| Formula | Space group | System | experiment | Method | Volume [Å³ per atom] |
|---|---|---|---|---|---|
| ordered Sn0.5Si0.5O2 | C2/m | under biaxial strain of +2% in the (100) plane | - | PBEsol | 20 |
| platinum nickel silicide (PtNiSi2) | Pmc2_1 | - | - | PBE | 14 |
| SrMnAsBi | I4/mmm | - | - | PET-OMat-S (machine-learned potential) | 27 |
| scandium lead carbide (Sc3PbC) | Pm-3m | - | - | r2SCAN | 19 |
| PtAl | R-3m | - | - | PBEsol | 15 |
| SnTeO5 | Pnma | - | - | MACE-MPA-0 (machine-learned potential) | 19 |
| MnP-type PtSi | - | at a pressure of 12 GPa | PtSi (Pnma) at ambient pressure: volume = 14.79 Å³/atom (diffraction) | LDA | 14 |
| NiSbTe4 | P2/m | - | - | PBEsol | 26 |
| intermetallic PtHg | P4/mmm | - | volume = 16.88 Å³/atom (diffraction) | PET-OMat-S (machine-learned potential) | 18 |
| GeSiN2O | Cm | under uniaxial strain of -2.4% in the [001] direction | - | PET-OMAD-S (machine-learned potential) | 13 |
| InAl3P2As2 | R3m | under biaxial strain of -0.75% in the (0001) plane | - | PET-MAD-S 1.6 (machine-learned potential) | 23 |
| beta-GeTe | - | - | volume = 26.81 Å³/atom (diffraction) | PBEsol | 26 |
| hexagonal close-packed Ni | - | - | Ni (Fm-3m): volume = 10.94 Å³/atom (diffraction) | CHGNet 0.3.0 (machine-learned potential) | 11 |
| intermetallic CoPt | Pm-3m | - | CoPt (P4/mmm): volume = 13.34 Å³/atom (diffraction) | PBEsol | 13 |
| nickel boride (NiB) | P6_3/mmc | - | NiB (Cmcm): volume = 8.02 Å³/atom (diffraction) | MACE-MPA-0 (machine-learned potential) | 8 |
| intermetallic CoNiCu | Imm2 | - | - | SevenNet-l3i5 (machine-learned potential) | 11 |
| intermetallic Ta3Al5 | Pmmm | under biaxial strain of +2% in the (001) plane | - | PW91 | 17 |
| ordered In0.5Ga0.5P | P3m1 | under biaxial strain of +3% in the (0001) plane | - | PBE | 25 |
| intermetallic NbW2Mo2 | Cm | under biaxial strain of +2.4% in the (001) plane | - | PET-MAD-S 1.6 (machine-learned potential) | 17 |
| yttrium scandium nitride (YSc4N5) | I4/m | - | - | PBEsol | 12 |
| lithium niobium oxide (LiNbO3) | R-3c | - | volume = 10.29 Å³/atom (diffraction) | PBEsol | 9 |
| AuCuSn8 | C222 | - | - | PBE | 25 |
| Ti2NbMoN4 | P3m1 | +0.5% uniaxial strain along [1-100] | - | PBE | 10 |
| ordered Sn0.5Ge0.5 | F-43m | - | - | PBEsol | 29 |